We ran r2SCAN+rVV10 on KTaF6 (F-43m) and found that its bulk elastic modulus is 11 GPa.
We ran r²SCAN on Ag14 Cs2 Mn3 (R-3m, #166) and found that its bulk elastic modulus is 57 GPa.
We ran r²SCAN on In8 Pd1 Zr2 (P4/mmm, #123) (NM calculation) and found that its bulk elastic modulus is 83 GPa.
We ran GGA-PBE on N2 P1 Rb1 (R-3m, #166) and found that its bulk elastic modulus is 134 GPa.
When NaEu2O3 (Immm) is calculated with r²SCAN, the bulk elastic modulus is 95 GPa.
When Ag1 Hg1 Sb1 Te3 (Cc, #9) is calculated with r2SCAN+rVV10, the bulk elastic modulus is 26 GPa.
We ran GGA-PBE on Bi1 Na3 S3 (R3c, #161) and found that its bulk elastic modulus is 21 GPa.
We ran r²SCAN on Mo3 V1 (R-3m, #166) (NM calculation) and found that its bulk elastic modulus is 256 GPa.
When La2GdAu3In3 (Amm2) is calculated with r²SCAN, the bulk elastic modulus is 81 GPa.
We ran r²SCAN on Li2AuBi (P-3m1) and found that its bulk elastic modulus is 38 GPa.
When strontium boride (SrB6) (Pm-3m, #221) is calculated with GGA-PBE, the bulk elastic modulus is 147 GPa.
We ran r2SCAN+rVV10 on F6 Mg1 Pb1 (R3, #146) and found that its bulk elastic modulus is 26 GPa.
We ran r²SCAN on B2 Co1 Mo4 Si1 (I4/mcm, #140) and found that its bulk elastic modulus is 274 GPa.
We ran r²SCAN on HfNi4Ir (F-43m) and found that its bulk elastic modulus is 235 GPa.
When NaPN2 (R-3m) is calculated with r²SCAN, the bulk elastic modulus is 178 GPa.
We ran r²SCAN on Ca1 Ni4 Si2 (P42/mnm, #136) and found that its bulk elastic modulus is 152 GPa.
We ran r²SCAN on Gd1 Ge2 Ru2 (I4/mmm, #139) and found that its bulk elastic modulus is 143 GPa.
We ran r2SCAN+rVV10 on Ba5 Br2 O9 Ru2 (P63/mmc, #194) and found that its bulk elastic modulus is 44 GPa.
We ran r²SCAN on Cr1 Ge1 Ta1 (P-62m, #189) and found that its bulk elastic modulus is 159 GPa.
We ran r²SCAN on Ga3 Li1 (Pm-3m, #221) and found that its bulk elastic modulus is 56 GPa.
We ran r²SCAN on CaPd2P2 (I4/mmm) and found that its bulk elastic modulus is 122 GPa.
We ran r²SCAN on GeP (C2/m) and found that its bulk elastic modulus is 18 GPa.
When O8 Rb1 Re2 Tl1 (I-4, #82) is calculated with r2SCAN+rVV10, the bulk elastic modulus is 29 GPa.
When rhombohedral barium metatitanate (R3m, #160) is calculated with r²SCAN, the bulk elastic modulus is 115 GPa. Measurements on BaTiO3 (R3m) find a bulk modulus of 124 GPa (rhombohedral perovskite, 175 K, high-pressure neutron powder diffraction).
We ran r²SCAN on Lu2PtIn8 (P4/mmm) (no spin) and found that its bulk elastic modulus is 72 GPa.
When BaCu2Te2 (Pnma) is calculated with r²SCAN, the bulk elastic modulus is 52 GPa.
We ran r²SCAN on Cu2 Hf2 Nb1 Sc1 (P4/mmm, #123) and found that its bulk elastic modulus is 120 GPa.
We ran r2SCAN+rVV10 on silver orthothiophosphate (Ag3PS4) (Pmn21, #31) and found that its bulk elastic modulus is 55 GPa.
When Cr2SiO6 (P42/mnm) is calculated with r²SCAN, the bulk elastic modulus is 274 GPa.
We ran r²SCAN on C3 Ti1 V2 (P-3m1, #164) and found that its bulk elastic modulus is 302 GPa.
We ran r²SCAN on GaAlSb2 (P-4m2) and found that its bulk elastic modulus is 55 GPa.
We ran r²SCAN on Co2 Eu1 Si2 (I4/mmm, #139) and found that its bulk elastic modulus is 113 GPa.